Benchmark for C5H7N3 (P212121)

Volume
- calculated, r²SCAN+rVV10: 8.21 Å³/atom
- lab: 8.60 Å³/atom (120 K, diffraction)